* TaNbCo4 [F-43m], -0.8% uniaxial strain along [001]: DFT-PBE V/N 12.6 Å^3/atom
* Cs2LaLuS4 [C2/m]: MACE-MPA-0 (machine-learned potential) V/N 30.5 Å^3/atom
* Ni [Fm-3m], spins alternating (111) planes: DFT-PBEsol V/N 10.3 Å^3/atom; vs expt.: Ni (Fm-3m): volume = 10.94 Å³/atom (diffraction)
* Fe2Pt3Ni3 [Pmm2], +0.8% biaxial strain in the (001) plane: DFT-PBE V/N 13.3 Å^3/atom
* KVSe2 [C2/c]: MACE-MPA-0 (machine-learned potential) (remark: doubtful: it relaxed to a cell whose proportions differ from the given one's by over 8%) V/N 29.3 Å^3/atom
* PdPtP [P-62m]: DFT-PBEsol V/N 14.5 Å^3/atom
* Cu7Zn [P2/m], +0.8% biaxial strain in the (001) plane: DFT-PBE V/N 12.4 Å^3/atom
* CaPd2As2 [I4/mmm], +3% biaxial strain in the (001) plane: SevenNet-l3i5 (machine-learned potential) V/N 19.9 Å^3/atom
* K2SeO [P63mc], +0.8% uniaxial strain along [0001]: DFT (LDA) V/N 22.9 Å^3/atom
* Mo2Co [Fm-3m], at 3 GPa: DFT (LDA) V/N 14.7 Å^3/atom
* cubic AlSb: DFT-PBE V/N 30.1 Å^3/atom; vs expt.: volume = 28.86 Å³/atom (diffraction)
* Sc2GaN3 [P3m1]: SevenNet-l3i5 (machine-learned potential) V/N 13.7 Å^3/atom
* Ga4Al4N7As [Pm], -0.8% uniaxial strain along [100]: PET-OMat-S (machine-learned potential) V/N 12.4 Å^3/atom
* CdHg2S3 [Cm]: Stillinger-Weber (force field) V/N 25.0 Å^3/atom
* HfZrCN [P2/m], -1.5% uniaxial strain along [001]: MACE-MPA-0 (machine-learned potential) V/N 12.2 Å^3/atom
* Ge2Sb2S5 [Cm]: WC V/N 23.0 Å^3/atom
* Cu4CdZnSn2S8 [P-42m], -0.5% biaxial strain in the (001) plane: DFT-PBEsol V/N 20.0 Å^3/atom
* fluorite-type CoSi2: DFT (LDA) V/N 12.3 Å^3/atom; vs expt.: volume = 12.87 Å³/atom (diffraction)
* Pt3CoGeSi3 [Pm], -1.5% biaxial strain in the (001) plane: PET-OMat-S (machine-learned potential) V/N 14.6 Å^3/atom
* BeZn2S2Te [Imm2]: DFT-PBE V/N 21.0 Å^3/atom
* Sr2TiTaO6 [P4/mmm]: DFT-r2SCAN V/N 12.7 Å^3/atom
* Sn2Si3 [R-3m]: DFT-r2SCAN V/N 25.6 Å^3/atom
* OsFe3B4 [Pm], -1% biaxial strain in the (001) plane: DFT-PBE V/N 8.5 Å^3/atom
* ZnSnN2 [P3m1]: DFT-PBEsol V/N 13.4 Å^3/atom